{"formula": "Pt4Pd", "sg": "R-3m", "case": "+1.6% (0001) biaxial strain", "xc": "DFT (PBE)", "unit cell dimension a [Å]": 2.842, "lattice parameter c [Å]": 33.77, "crystal density [g/cm3]": 18.71, "average nearest-neighbor distance [Å]": 2.781, "smallest first-neighbour distance of palladium [Å]": 2.776, "distance from Pd to its farthest first-shell neighbor [Å]": 2.842}
{"formula": "CdBiS2Br", "sg": "C2/m", "measured": "a = 12.977 Å (293.15 K, X-ray diffraction, on the paper's own axes)", "xc": "DFT (r2SCAN)", "unit cell dimension a [Å]": 13.08, "lattice constant b [Å]": 4.031, "lattice parameter c [Å]": 9.655, "crystal density [g/cm3]": 6.077, "average nearest-neighbor distance [Å]": 2.650, "∠(a, c) of the conventional cell [°]": 91.54}
{"formula": "magnesium tantalate", "sg": "P4_2/mnm", "case": "uniaxially strained by +1.2% along [001]", "measured": "unstrained MgTa2O6 (trirutile, P42/mnm): a = 4.713, c = 9.187 Å", "xc": "DFT (PBEsol)", "unit cell dimension a [Å]": 4.712, "lattice parameter c [Å]": 9.291, "crystal density [g/cm3]": 7.764, "average nearest-neighbor distance [Å]": 1.996, "smallest first-neighbour distance of tantalum [Å]": 1.981, "distance from Ta to its farthest first-shell neighbor [Å]": 2.003}
{"formula": "MnPtTe2", "sg": "P-3m1", "case": "+1.5% uniaxial strain along [11-20]", "xc": "DFT (PBE)", "unit cell dimension a [Å]": 4.276, "lattice parameter c [Å]": 5.540, "crystal density [g/cm3]": 9.452, "average nearest-neighbor distance [Å]": 2.789, "smallest first-neighbour distance of manganese [Å]": 2.770, "distance from Mn to its farthest first-shell neighbor [Å]": 2.829}
{"formula": "HfZr3O8", "sg": "Amm2", "case": "-1% (010) biaxial strain", "xc": "DFT (r2SCAN)", "unit cell dimension a [Å]": 3.557, "lattice constant b [Å]": 7.240, "lattice parameter c [Å]": 10.32, "crystal density [g/cm3]": 7.248, "average nearest-neighbor distance [Å]": 2.068, "smallest first-neighbour distance of oxygen [Å]": 2.052}
{"formula": "cubic germanium telluride", "sg": "Fm-3m", "measured": "a = 6.012 Å (diffraction), density = 6.19 g/cm³ (β, cubic)", "xc": "DFT (PBE)", "unit cell dimension a [Å]": 6.000, "crystal density [g/cm3]": 6.158, "average nearest-neighbor distance [Å]": 3.000}
{"formula": "K2TaNbO6", "sg": "Fm-3m", "case": "under an applied pressure of 7.5 GPa", "xc": "DFT (LDA)", "unit cell dimension a [Å]": 7.832, "crystal density [g/cm3]": 6.194, "average nearest-neighbor distance [Å]": 2.119, "smallest first-neighbour distance of niobium [Å]": 1.955, "distance from Nb to its farthest first-shell neighbor [Å]": 1.955, "relative volume change [%]": -3.245}
{"formula": "γ-molybdenum monocarbide", "sg": "P-6m2", "measured": "a = 2.9 Å (γ, hexagonal), density = 8.774 g/cm³ (WC type, 298 K, theoretical, from lattice constants)", "xc": "DFT (PBE)", "unit cell dimension a [Å]": 2.912, "lattice parameter c [Å]": 2.824, "crystal density [g/cm3]": 8.642, "average nearest-neighbor distance [Å]": 2.196}
{"formula": "Ge3Si", "sg": "R3m", "xc": "DFT (LDA)", "unit cell dimension a [Å]": 3.939, "lattice parameter c [Å]": 19.29, "crystal density [g/cm3]": 4.727, "average nearest-neighbor distance [Å]": 2.399}
{"formula": "CdPSe3", "sg": "R-3", "case": "+2% biaxial strain in the (0001) plane", "measured": "unstrained CdPSe3 (rhombohedral, R-3): a = 6.512 Å, density = 5.2 g/cm³ (calculated from X-ray cell)", "xc": "r²SCAN+D3(BJ)", "unit cell dimension a [Å]": 6.648, "lattice parameter c [Å]": 19.88, "crystal density [g/cm3]": 4.980, "average nearest-neighbor distance [Å]": 2.328, "smallest first-neighbour distance of cadmium [Å]": 2.847, "distance from Cd to its farthest first-shell neighbor [Å]": 2.888}
{"formula": "SnGe2Te3", "sg": "P4/mmm", "xc": "DFT (r2SCAN)", "unit cell dimension a [Å]": 4.331, "lattice parameter c [Å]": 18.33, "crystal density [g/cm3]": 6.247, "average nearest-neighbor distance [Å]": 3.009, "smallest first-neighbour distance of tin [Å]": 3.063, "distance from Sn to its farthest first-shell neighbor [Å]": 3.128}
{"formula": "SrSnBi2", "sg": "I4/mmm", "case": "-1.6% uniaxial strain along [110]", "xc": "DFT (PBEsol)", "unit cell dimension a [Å]": 4.794, "lattice parameter c [Å]": 20.92, "crystal density [g/cm3]": 8.629, "average nearest-neighbor distance [Å]": 3.364, "smallest first-neighbour distance of bismuth [Å]": 3.362, "distance from Bi to its farthest first-shell neighbor [Å]": 3.628}
{"formula": "lithium manganese(III) oxide", "sg": "P2/c", "case": "under an applied pressure of 4 GPa", "measured": "LiMnO2 (orthorhombic, Pmmn) at ambient pressure: density = 4.2 g/cm³", "xc": "DFT (PBE)", "unit cell dimension a [Å]": 2.786, "lattice constant b [Å]": 5.683, "lattice parameter c [Å]": 5.350, "crystal density [g/cm3]": 4.312, "average nearest-neighbor distance [Å]": 1.940, "smallest first-neighbour distance of lithium [Å]": 2.023}
{"formula": "Pt3Bi2Se2", "sg": "I2_13", "measured": "a = 8.493 Å (powder X-ray diffraction)", "xc": "DFT (PBE)", "unit cell dimension a [Å]": 8.667, "crystal density [g/cm3]": 11.85, "average nearest-neighbor distance [Å]": 2.572}
{"formula": "SrVBi2", "sg": "I4/mmm", "xc": "DFT (PBEsol)", "unit cell dimension a [Å]": 4.546, "lattice parameter c [Å]": 22.42, "crystal density [g/cm3]": 7.978, "average nearest-neighbor distance [Å]": 3.076}
{"formula": "rutile-type vanadium(II) fluoride", "case": "+1% (001) biaxial strain", "measured": "unstrained VF2 (P42/mnm): a = 4.803, c = 3.235 Å (diffraction); unstrained VF2 (tetragonal, P42/mnm): density = 3960 kg/m³, or 3.96 g/cm³", "xc": "DFT (PBE)", "unit cell dimension a [Å]": 4.877, "lattice parameter c [Å]": 3.259, "crystal density [g/cm3]": 3.810, "average nearest-neighbor distance [Å]": 2.107, "smallest first-neighbour distance of fluorine [Å]": 2.107, "distance from F to its farthest first-shell neighbor [Å]": 2.111}